Simulation summary

ZrGe3O8 (Pm) by HSE06 -> calculated lowest direct bandgap 5.236 eV
AlGa₅P₆ (Cm, monoclinic) by HSE06@PBE -> calculated lowest direct bandgap 2.585 eV
KYSn₂O₆ (I4̄2m, tetragonal) by mBJ -> calculated lowest direct bandgap 3.472 eV
BiSbSeTe₂ (C2/m, monoclinic), (100) plane strained biaxially by -0.8% by HSE06@PBE -> calculated lowest direct bandgap 0.459 eV
wurtzite magnesium oxide (P6₃mc, hexagonal) by GW (G0W0@LDA) -> calculated lowest direct bandgap 5.999 eV [experiment: MgO (rock-salt, Fm-3m): band gap 7.8 eV (approximate)]
ordered Ge₀.₂₅Si₀.₇₅ (P3m1, trigonal), biaxially strained by +3% in the (0001) plane, cell otherwise fixed by r2SCAN -> calculated lowest direct bandgap 0.555 eV
MgLa₂O₄ (I4/mmm, tetragonal) by HSE06 -> calculated lowest direct bandgap 3.997 eV
sodium germanate (Cmc2₁, orthorhombic), 20 GPa by HSE06@PBE -> calculated lowest direct bandgap 4.762 eV
Hf2ZrTiO8 (C222), +1.5% biaxial strain in the (001) plane by HSE06 -> calculated lowest direct bandgap 4.665 eV
ordered Sn₀.₂Si₀.₈C (P3m1, trigonal), (0001) plane strained biaxially by -0.75% by r2SCAN -> calculated lowest direct bandgap 2.756 eV
PtSnS3Se (P3m1) by optB88-vdW -> calculated lowest direct bandgap 1.211 eV
Bi₂Se₂Te, 2D sheet, biaxially strained in plane by -0.8% by RPBE+D3 -> calculated lowest direct bandgap 1.330 eV
GaAlAsP (Pmm2, orthorhombic) by B3LYP -> calculated lowest direct bandgap 2.685 eV
wurtzite gallium phosphide, (112̄0) plane strained biaxially by +3% by GW (G0W0@PBE) -> calculated lowest direct bandgap 1.885 eV [experiment: GaP (P63mc): band gap 2.19 eV (nanostructure, film, 10 K, photoluminescence excitation)]
CaAl2Si2-type BaCd₂As₂, in the BaCd₂P₂ lattice by PBEsol -> calculated lowest direct bandgap 0.242 eV [experiment: unstrained BaCd2As2 (P-3m1): band gap 0.73 eV (powder, photoluminescence)]
ordered GeS₀.₂₅Se₁.₇₅ (C2, monoclinic), biaxially strained by +1.5% in the (010) plane, cell otherwise fixed by r2SCAN+D3(BJ) -> calculated lowest direct bandgap 2.295 eV
Al₃B₅N₈ (C2, monoclinic), biaxially strained by +3% in the (100) plane, cell otherwise fixed by rev-vdW-DF2 -> calculated lowest direct bandgap 2.898 eV
GaAlN2 (P3m1), -0.75% biaxial strain in the (11-20) plane by HSE06@PBE -> calculated lowest direct bandgap 4.059 eV
Sc₃BiO₆ (R3, rhombohedral) by PBEsol -> calculated lowest direct bandgap 3.013 eV
HfSSe, 2D sheet, biaxially strained in plane by +2.4% by HSE06@PBE -> calculated lowest direct bandgap 2.009 eV
PbSnCl4 (R-3m) by r2SCAN+rVV10 -> calculated lowest direct bandgap 2.996 eV
ScBiO₂Se (I4mm, tetragonal) by PBE0 -> calculated lowest direct bandgap 3.602 eV
CdHgZn₂S₄ (P3m1, trigonal) by HSE06@PBE -> calculated lowest direct bandgap 1.618 eV
InGa₂Al₂N₅ (R3m, rhombohedral), (112̄0) plane strained biaxially by -1.6% by r2SCAN -> calculated lowest direct bandgap 1.409 eV
K₂TaNbO₆ (R3m, rhombohedral), biaxially strained by +2.25% in the (0001) plane, cell otherwise fixed by PBE -> calculated lowest direct bandgap 2.571 eV
MgHgZn₂Te₄ (P4̄m2, tetragonal), uniaxially strained by -0.75% along [100] by HSE06 -> calculated lowest direct bandgap 1.434 eV
TlLiI2 (P4/mmm) by LDA -> calculated lowest direct bandgap 1.731 eV
wurtzite aluminum arsenide by HSE06 -> calculated lowest direct bandgap 2.532 eV [experiment: AlAs (F-43m): smallest direct gap 3.02 eV (at room temperature)]
Ca2ScNbO6 (P4/mmm) by HSE06 -> calculated lowest direct bandgap 2.660 eV
Ag₂PbGeO₄ (Ama2, orthorhombic) by HSE06@PBE -> calculated lowest direct bandgap 2.883 eV
Mg₄GeHfO₈ (P3m1, trigonal) by LAK -> calculated lowest direct bandgap 4.143 eV
HfTiS2Se2, sheet by HSE03 -> calculated lowest direct bandgap 0.723 eV